Computed values

At the rigid-ion Morse (force field) level, Zr$_{2}$SnGeO$_{8}$ (Cmm2) shows an atomic volume of 11.7 Å3/atom.
Experiment gives Ta (P-421m) a volume of 18.41 Å³/atom (diffraction). At the PET-OMat-S (machine-learned potential) level, Ta (Fm-3m) shows an atomic volume of 18.9 Å3/atom.
Experiment gives InTe (Fm-3m) a volume of 29.22 Å³/atom (diffraction). At the PBE+D3(BJ) level, InTe (C2/m) shows an atomic volume of 30.5 Å3/atom.
According to PET-OMat-S (machine-learned potential), Si3CGe2 (Cm) (+1% biaxial strain in the (010) plane) has an atomic volume of 17.6 Å3/atom.